Computed values

Q: What does r²SCAN give for rhombohedral GaAlNP [R3m] (under an applied pressure of 5 GPa)?
A: The mean atomic volume is 14.6 Å3/atom.

Task: estimate the AM05 result for tetragonal ZrCuSi2 [P4/nmm] (biaxial ε∥ = -3%, (001) plane).
Answer: mean atomic volume 14.6 Å3/atom

Q: What does PBEsol give for tetragonal MnAgGe [I4/mmm]?
A: The mean atomic volume is 15.7 Å3/atom.

Task: estimate the PBE result for cubic silica (SiO2) [P2_13].
Answer: mean atomic volume 15.8 Å3/atom
In experiments on it, the volume is 15.29 Å³/atom (diffraction).

Q: What does PBEsol give for tetragonal lithium indium oxide (biaxial ε∥ = +1.2%, (001) plane)?
A: The mean atomic volume is 11.0 Å3/atom.

Q: What does PET-OMat-S (machine-learned potential) give for tetragonal NbCrN2 [P4/mmm] (uniaxially strained by -1.5% along [100])?
A: The mean atomic volume is 10.1 Å3/atom.

Q: What does LDA give for Cr5NiTe6 [P-3m1]?
A: The mean atomic volume is 18.9 Å3/atom.

Task: estimate the EAM (force field) result for hexagonal Fe7Ni [P-6m2] (uniaxially strained by -1% along [0001]).
Answer: mean atomic volume 11.7 Å3/atom